Formula, Space group, System, Theory, Remark, Result, measured
CdHgMgO4Zn, "Cm, No. 8", -, HSE06 hybrid DFT, doubtful: it includes the strain energy of another functional's geometry, energy of mixing from MgCd2ZnO4 and MgHg2ZnO4 in the Cm structure -0.525 meV/atom, -
BaBi2LaNi2, "P-3m1, No. 164", -, DFT-LDA, -, density of states within about 0.2 eV of the Fermi level 0.775 states/eV per atom, -
NiPd2Sn, "Fm-3m, No. 225", -, DFT (PBEsol), -, lowest optical phonon at the zone centre (negative if imaginary) 133.5 cm⁻¹, -
MgSc2Se4, "R-3m, No. 166", -, rVV10, -, volume 28.0 Å³ per atom, -
AuPtZn, "I4mm, No. 107", -, SCAN, -, volume 14.9 Å³ per atom, -
CNNbTa, "Imm2, No. 44", -, r2SCAN meta-GGA, -, energy of formation -0.81 eV per atom, -
InSc5, "P-62m, No. 189", -, PET-OMat-S (machine-learned potential), -, energy of formation -0.12 eV per atom, -
LiO, "P4_2/mnm, No. 136", "biaxial ε∥ = -2%, (001) plane", PBEsol+D3(BJ), doubtful: it relaxed to a cell whose proportions differ from the given one's by over 8%, volume 9.0 Å³ per atom, unstrained LiO (P63/mmc): volume 8.47 Å³/atom (diffraction)
ClLiMgSe, "R3m, No. 160", -, DFT (PBEsol), -, volume 24.1 Å³ per atom, -
HfPt2S5Se, "P3m1, No. 156", -, r²SCAN+D3(BJ), without LO-TO splitting, top optical phonon 344 cm⁻¹, -
Hf2VTiN4, Pmm2, -, DFT (PBEsol), without LO-TO splitting, top optical phonon 595 cm⁻¹, -
Ge4SiSn3, "Cm, No. 8", at 2 GPa, GFN1-xTB (tight binding), -, lowest optical phonon at the zone centre (negative if imaginary) -34.81 cm⁻¹, -
CHf2N2Zr, "Imm2, No. 44", -, DFT (PBEsol), -, lowest optical phonon at the zone centre (negative if imaginary) 136.1 cm⁻¹; electron-phonon coupling constant λ 0.507; electrons' mean free path at 300 K 8.362 nm, -
Y3ZnNiCuAl3, P-6, -, PET-OMat-S (machine-learned potential), -, volume 19.3 Å³ per atom, -
Ba2CaGaO, "P4/mmm, No. 123", -, AM05, doubtful: the cell and its end members may not have kept one structure, energy of mixing from Ca3GaO and Ba3GaO in the Pm-3m structure 13.85 meV/atom, -
Al2MgTe4, "R-3m, No. 166", -, TASK, -, mean electron mass 0.34 electron masses, -
O2Ti3VZr2, "Imm2, No. 44", -, r²SCAN+D3(BJ)+SOC, -, volume 14.1 Å³ per atom, -
BIr, "P-6m2, No. 187", -, RPA@r²SCAN, doubtful: it includes the strain energy of another functional's geometry, energy relative to the P4/nmm structure 22.06 meV/atom, -
Ga2Al3As2Sb3, R3m, at 1.5 GPa, HSE12s, -, lowest optical phonon at the zone centre (negative if imaginary) 38.22 cm⁻¹, -
Ba3Hf2S8Sr, "C2, No. 5", -, PET-OMat-S (machine-learned potential), -, energy of formation -1.85 eV per atom, -
HfNbTa, "Imma, No. 74", at the lattice parameters of HfTaW, DFT (PBEsol), doubtful, resistivity at 300 K 74.9 μΩ cm, -
Eu2Rh4AsP3, Amm2, -, r2SCAN meta-GGA, without LO-TO splitting, top optical phonon 326 cm⁻¹, -
TiNbCAs, P-6m2, -, optB88-vdW, -, volume 14.0 Å³ per atom, -
Al5AsN4, "I-4m2, No. 119", -, HSE06 hybrid DFT, -, volume 12.2 Å³ per atom, -
Al2RuCu, Fm-3m, -, vdW-DF2, without LO-TO splitting, top optical phonon 285 cm⁻¹, -
TiAgZnSn, P4mm, -, PET-OMAD-S (machine-learned potential), -, energy of formation -0.10 eV per atom, -
Ag2BaSb2Sr, "P-4m2, No. 115", -, SCAN+rVV10, -, volume 32.3 Å³ per atom, -
Ca4AsP11, P1, -1% biaxial strain in the (100) plane, DFT (PBEsol), doubtful, mean electronic relative permittivity 12.56; long-wavelength refractive index (mean over directions) 3.544, -
KNbO6Y2, "C2/m, No. 12", -, MACE-MPA-0 (machine-learned potential), -, volume 14.6 Å³ per atom, -
SnSe2, I-42d, -, HSE06 hybrid DFT, -, computed band gap 2.32 eV, SnSe2 (P-3m1): band gap 1.31 eV (indirect absorption edge at 5-300 K)
NiRuSn2V2, "I-42d, No. 122", -, MACE-MPA-0 (machine-learned potential), -, volume 17.8 Å³ per atom, -
S2W, "R-3m, No. 166", -, LDA (VWN), -, computed band gap 0.00 eV, "S2W (layered hexagonal): band gap 1.35 eV (indirect, bulk)"